DFT results

formula  space group  system  functional  remark  result  observed
GeIrNi  Amm2  -  GGA-PBEsol  -  average volume per atom 13.2 Å3/atom  -
AgLiTaNbO6  R3  -  MACE-MPA-0 (machine-learned potential)  without LO-TO splitting  highest optical phonon frequency at Γ 865 cm^-1  -
WMoS3Te  P3m1  -3% biaxial strain in the (0001) plane  PBE+D3(BJ)  -  electron effective mass 0.47 mₑ  -
WMoSe4  P-6m2  -  HSEsol  -  calculated bandgap energy 1.27 eV  Mo0.5W0.5Se2 (monolayer, P63/mmc): optical gap 1.57 eV (monolayer, 300 K, photoluminescence)
CInZr$_2$ MAX phase  -  +3% biaxial strain in the (0001) plane  vdW-DF-cx  -  density of states N(E) averaged over approximately E$_F$ ± 0.2 eV 0.308 states/eV per atom  -
AgCuEu$_2$Sb$_2$  P$\bar{6}$m2  -  MACE-MPA-0 (machine-learned potential)  without LO-TO splitting  highest optical phonon frequency at Γ 175 cm^-1  -
stannite Cu2HgSnSe4  I-42m  -  GGA-PBEsol  -  a-axis length 5.826 Å; cell parameter along the c axis 11.42 Å; ρ$_{calc}$ 6.532 g/cm³; mean nearest-neighbour (NN) spacing 2.453 Å  a = 5.814 Å (tetragonal), density 6.531 g/cm³ (stannite, 300 K, X-ray)
CGe$_2$Si  P3m1  +1.5% biaxial strain in the (0001) plane  LDA  -  average volume per atom 16.4 Å3/atom  -
PbGe  F-43m  +1.6% uniaxial strain along [111], other dimensions held  LDA  -  density of states N(E) averaged over approximately E$_F$ ± 0.2 eV 0.171 states/eV per atom; avg. Fermi velocity v$_F$ 8.267 10⁵ m/s; strain-induced change in total energy 2.088 meV per atom; applied uniaxial stress (σ > 0 for tension) 1.350 GPa  -
Al$_3$BP$_4$  P$\bar{4}$3m  -  GW (G0W0@PBE)  -  calculated minimum direct band gap 1.908 eV  -
CaZrO3  P3m1  +2% biaxial strain in the (0001) plane  LDA  -  average volume per atom 12.2 Å3/atom  unstrained CaZrO3 (Pm-3m): volume 12.99 Å³/atom (diffraction)
monoclinic indium monoselenide  -  -  PBE+D3  doubtful: it relaxed to a cell whose proportions differ from the given one's by over 8%  calculated bandgap energy 0.97 eV  InSe (phase not stated): band gap 1.26 eV (bulk)
Al$_2$O$_5$Sn  P$\bar{1}$  -1.6% biaxial strain in the (001) plane  GGA-PBE  doubtful  longest O bond length in the first coordination shell 1.996 Å  -
zinc(II) oxide (ZnO)  -  +1.5% uniaxial strain along [0001]  GGA-PBEsol  -  mean strain normal to the load axis -0.497 %  -
GaMo$_4$S$_4$Se$_4$  Cm  -  PET-OMat-S (machine-learned potential)  -  bulk elastic modulus 84 GPa  -
L12 CuNi$_3$  -  -  revPBE  -  average volume per atom 11.4 Å3/atom  -
MoNbS$_3$Se  P3m1  -  GFN1-xTB (tight binding)  -  lowest optical-branch frequency at the BZ center (negative for an imaginary mode) 10.85 cm^-1  -
In2SeS  P-6m2  -  PBE+D3(BJ)  -  electron effective mass 0.09 mₑ  -
BaCuGaP2  I-4m2  -  PET-OMat-S (machine-learned potential)  -  average volume per atom 20.8 Å3/atom  -
AlO$_6$ScY$_2$  Cm  -  GGA-PBE  -  calculated bandgap energy 3.82 eV  -
O$_6$PbSrTi$_2$  P4mm  -  SevenNet-l3i5 (machine-learned potential)  without LO-TO splitting  highest optical phonon frequency at Γ 769 cm^-1  -
Ag$_2$BaGeS$_4$  I$\bar{4}$2m  +1% biaxial strain in the (001) plane  GGA-PBE  -  electron effective mass 0.20 mₑ  -
BiSbSnTe$_4$  -  free-standing 2D crystal, +1.5% biaxial strain in its plane  GGA-PBE  -  electron effective mass 0.10 mₑ  -
SnMgTe2  P-6m2  at 4 GPa  LDA  -  average volume per atom 32.8 Å3/atom  -
Nb$_2$Ru$_2$TaW  P4mm  -0.75% biaxial strain in the (110) plane  GGA-PBEsol  -  density of states N(E) averaged over approximately E$_F$ ± 0.2 eV 0.800 states/eV per atom; strain-induced change in total energy 2.249 meV per atom; average in-plane normal stress (+ tensile, − compressive) -2.879 GPa  -
Al$_9$Co$_2$Eu  P6/mmm  -  PBE+U  -  formation energy -0.41 eV atom⁻¹  -
Ge$_3$Hf$_3$N$_8$  P$\bar{6}$  -1% biaxial strain in the (0001) plane  WC  -  calculated minimum direct band gap 1.442 eV  -
AgCaO$_2$  Cmme  -  GGA-PBEsol  -  formation energy -1.65 eV atom⁻¹  -
CdHgS2  P-4m2  -  PBE+D3  -  shear modulus (VRH average) 14.19 GPa; Hill Young's modulus E$_H$ 39.86 GPa; elastic stiffness constant C$_{11}$ 98.25 GPa; elastic stiffness constant C$_{12}$ 48.59 GPa; elastic stiffness constant C$_{13}$ 64.03 GPa  -
B$_4$Fe$_2$Mo  Immm  +1.5% uniaxial strain along [001], other dimensions held  GGA-PBEsol  -  density of states N(E) averaged over approximately E$_F$ ± 0.2 eV 0.544 states/eV per atom; spin polarization near E$_F$ -62.89 %; highest spin magnetic moment among all atomic sites 0.744 μB; strain-induced change in total energy 3.315 meV per atom; applied uniaxial stress (σ > 0 for tension) 8.675 GPa  -
As$_2$GaLiO$_7$  C2  -  GGA-PBEsol  -  average of the 6 shortest interatomic distances from the Ga site 1.972 Å  -
La$_4$LuO$_9$Y  Cm  +1% biaxial strain in the (100) plane, other dimensions held  GGA-PBEsol  doubtful  harmonic mean of the directional hole effective masses 2.835 mₑ  -